DFT results

formula  symmetry  case  method  remark  result  measured
As2GaIn2Sb  Imm2, orthorhombic  (100) surface, 8.6 Å thick  vdW-DF2  doubtful: it includes the strain energy of another functional's geometry  surface energy 0.4 J/m²  -
defect chalcopyrite Ga2Te4Zn  I-4, tetragonal  -  DFT-PBEsol  -  formation energy -0.3 eV per atom  -
α-Pt2Si  -  (100) surface, 9.9 Å thick  DFT-PBE  -  work function 5.2 eV  Pt2Si (I4/mmm): work function = 5.6 eV
HT-clinoenstatite MgO3Si  -  (001) surface, 5.0 Å thick  revPBE  -  ionization energy 5.6 eV  -
theta-Al2O3  -  -  DFT (LDA)  -  volume 9 Å³ per atom  volume = 9.37 Å³/atom (diffraction)
InO4ScZn  R3m, rhombohedral  (11-20) surface, 5.2 Å thick  DFT-PBE  -  mean distance to the nearest neighbour 1.984 Å; distance between the film's outermost nuclei 3.569 Å; shortest distance between two atoms 1.895 Å  -
GaAlAs2  R3m  (11-20) surface, 8.0 Å film  hybrid DFT (HSE06)  -  electron affinity 3.9 eV  -
Hg6IS5  P1, triclinic  near pair  optB88-vdW  -  calculated widest gap near the Fermi level 1.960 eV; calculated gap between filled and empty levels 1.960 eV  -
rocksalt NTi  Fm-3m, cubic  (110) surface, 7.5 Å thick  DFT-PBEsol  doubtful: it includes the strain energy of another functional's geometry  surface energy 3.0 J/m²  -
ordered PdTe0.25Se0.25S1.5  P1, triclinic  -  rev-vdW-DF2  doubtful: it relaxed to a cell whose proportions differ from the given one's by over 8%  formation energy -0.3 eV per atom  -
δ-Ni3Ta  -  (100) surface, 4.3 Å thick  PET-OMat-S (machine-learned potential)  -  surface energy 2.3 J/m²  -
rocksalt ClRb  -  (001) surface, 9.8 Å thick  DFT-PBEsol  -  electron affinity 1.2 eV  ClRb (Fm-3m): electron affinity = 0.5 eV (film, photoelectric yield with synchrotron radiation)
γ′-GaNi3  -  Bi substitutional on Ga (Bi_Ga), 1 out of 8  DFT (LDA)  -  density of states within about 0.4 eV of the Fermi level 0.943 states/eV per atom; net spin moment of the cell 0.003 μB; largest spin moment on one atom 0.000 μB  -
Rb2PdC2  P-3m1  (11-20) surface, 10.7 Å film  HSE06@PBE  -  calculated band gap 2.0 eV  Rb2PdC2 (P-3m1): optical gap = 2.77 eV (at the absorption edge's inflection point, at an unstated temperature, by diffuse reflectance, on a powder)
C3GeSiSn  Cm, monoclinic  -  TPSS  doubtful: it includes the strain energy of another functional's geometry  formation energy 0.3 eV per atom  -
CIY  C2/m, monoclinic  ultrathin sheet, 1L  DFT (LDA)  -  work function 4.7 eV  -
Mo2TaW5  Pm, monoclinic  -  DFT (r2SCAN)  -  lattice constant a 2.759 Å; lattice constant b 4.487 Å; lattice constant c 10.41 Å  -
CrLaSb3  Pbcm, orthorhombic  vanadium substitutional on Cr, doped with 25% vanadium  DFT-PBE  -  lattice constant a 13.33 Å; lattice constant b 6.290 Å; lattice constant c 6.201 Å; mean distance from the doped site to its 8 nearest neighbours 2.826 Å; change in volume per atom 0.208 %  -
CaCrF4  I4/mcm  -  DFT (r2SCAN)  -  largest spin moment on one atom 3.744 μB  -
GeSb2Se2Te2  R3m, rhombohedral  -  LAK  doubtful  electron effective mass 0.16 electron masses  -
Cd2HgSeTe2  P3m1, trigonal  (11-20) surface, 9.0 Å thick  DFT (LDA)  -  ionization energy 5.5 eV  -
C4Hf2NbTi  P-1, triclinic  Cl substitutional on C (Cl_C) (next to 3 Hf, 1 Nb and 2 Ti), 1 out of 16  DFT (r2SCAN)  -  lattice constant a 3.224 Å; lattice constant b 5.604 Å; lattice constant c 5.599 Å; mean distance from the doped site to its 6 nearest neighbours 2.508 Å; change in volume per atom 3.015 %  -
K2PtH4  I4/mmm  (100) surface, 11.3 Å film  DFT-PBEsol  -  electron affinity 2.4 eV  -
β-F2Pb  -  (111) surface, 6.8 Å thick  DFT (r2SCAN)  -  ionization energy 6.7 eV  -
Mn2PdNi  P4/mmm  (110) surface, 8.1 Å film  DFT-PBEsol  -  density of states within about 0.2 eV of the Fermi level 0.569 states/eV per atom; spin polarisation near the Fermi level -20.70 %; largest spin moment on one atom 3.757 μB  -
InN  F-43m, cubic  (110) surface, 10.7 Å thick  DFT-PBE  -  mean distance to the nearest neighbour 2.147 Å; distance between the film's outermost nuclei 9.037 Å; shortest distance between two atoms 2.087 Å  -
S4TaW  P-3m1, trigonal  neutral vacancy on the Ta sublattice (V_Ta), calculated in a cell of 48 atoms  PBE+D3(BJ)  -  density of states within about 0.4 eV of the Fermi level 0.298 states/eV per atom  -
NNb  I4_1md, tetragonal  -  DFT (r2SCAN)  -  volume 11 Å³ per atom  NNb (Fm-3m): volume = 10.52 Å³/atom (diffraction)
O3-type NaCrS2  R-3m  (11-20) surface, 5.3 Å film  r²SCAN+rVV10  -  calculated band gap 0.2 eV  -
WTaGeSi3  P4mm  -  revTPSS  -  density of states within about 0.4 eV of the Fermi level 0.234 states/eV per atom  -
t-Te  -  -  DFT-PBE  -  calculated band gap 0.2 eV  band gap = 0.33 eV (298 K)
Cu2MnSn  Cmcm  (001) surface, 6.5 Å film  WC  -  work function 4.4 eV  -